First-principles data

Calculations on rhombohedral GaAl3O6 (R3) with HSE06@PBE yield a calculated largest gap near E_F of 6.665 eV and a calculated occupied-unoccupied gap of 6.665 eV. When GaAl3O6 (alloy, R-3c) is measured, the band gap is 7.88 eV (film, XPS energy-loss onset).
Calculations on Sn_Al (site 1 of 2) in trigonal InAl2P3 (P3m1) (1 in 8) with r2SCAN meta-GGA yield a calculated largest gap near E_F of 1.071 eV and a calculated occupied-unoccupied gap of 0.000 eV.
With HSE06@PBE, we obtain for S_Se⁰ in monoclinic GeSiS2Se2 (C2) (30-atom cell) a calculated largest gap near E_F of 2.520 eV and a calculated occupied-unoccupied gap of 2.520 eV.
With HSE06@PBE, we obtain for O_i⁰ in wurtzite ZnO (P63mc) (36-atom cell) a calculated largest gap near E_F of 2.434 eV and a calculated occupied-unoccupied gap of 2.434 eV. Experimentally, undoped ZnO (wurtzite, P63mc) has a band gap of 3.2 eV.
With HSEsol, we obtain for Sc3Al2N5 (R-3m) a calculated largest gap near E_F of 1.515 eV and a calculated occupied-unoccupied gap of 1.515 eV.
With HSE06 hybrid DFT, we obtain for Mg_Al (site 2 of 4) in monoclinic InGaAl2N4 (Cm) (1 in 8) a calculated largest gap near E_F of 2.601 eV and a calculated occupied-unoccupied gap of 0.000 eV.
Calculations on Cl_O (site 4 of 4) in monoclinic Mg7ZnO8 (P2/m) (6.25% Cl) with r2SCAN meta-GGA yield a calculated largest gap near E_F of 3.877 eV and a calculated occupied-unoccupied gap of 0.000 eV.
With DFT (PBEsol), we obtain for Va_Te⁰ (next to 4 Hg) in trigonal Hg2MgTe3 (P3m1) (24-atom cell) a calculated largest gap near E_F of 0.354 eV and a calculated occupied-unoccupied gap of 0.354 eV.
Calculations on Va_O⁰ (site 2 of 2) in orthorhombic SnO2 (Cmmm) (under -2.4% of biaxial strain in the (110) plane, 24-atom cell) with HSE06@PBE yield a calculated largest gap near E_F of 2.062 eV and a calculated occupied-unoccupied gap of 2.062 eV. Experimentally, undoped SnO2 (P42/mnm) has a band gap of 3.62 eV (300 K).
Calculations on monoclinic HfO2 (P21/c) with HSE06@PBE yield a calculated largest gap near E_F of 5.811 eV and a calculated occupied-unoccupied gap of 5.811 eV. As measured, it has a band gap of 6.0 eV (monoclinic, approximate).
Calculations on Va_Bi⁰ in eulytine (Bi4Si3O12) (38-atom cell) with DFT (PBEsol) yield a calculated largest gap near E_F of 3.645 eV and a calculated occupied-unoccupied gap of 0.000 eV. Experiment gives undoped Bi4Si3O12 (I-43d) an optical gap of 4.35 eV (single crystal, transmission cut-off wavelength).
Calculations on H_i⁰ in wurtzite AlN (P63mc) (36-atom cell) with HSE06@PBE yield a calculated largest gap near E_F of 2.315 eV, a calculated occupied-unoccupied gap of 2.054 eV, a total magnetic moment per cell of 1 μ_B and a highest spin moment of any atom of 0.186 μ_B. Experiment gives undoped AlN (2H, P63mc) a band gap of 6.2 eV (direct).